DFT results

r2SCAN meta-GGA gives C2ScTa (R3m, no. 160) (remark: doubtful: the gap is so narrow that the bands may be crossed or inverted) a computed smallest direct gap of 0.293 eV.
WC gives GeHf3O8 (Immm, no. 71) a computed smallest direct gap of 2.256 eV.
HSE06 hybrid DFT predicts that LiNSSr2 (P4/mmm, no. 123) (keeping the LiCa2NS lattice) (remark: doubtful) has a computed smallest direct gap of 0.827 eV.
Experiment gives BP (F-43m) a smallest direct gap of 4.25 eV (film, photo- and electroreflectance). DD-RSH-CAM predicts that c-boron monophosphide ((111) plane strained biaxially by -1.2%) has a computed smallest direct gap of 4.218 eV.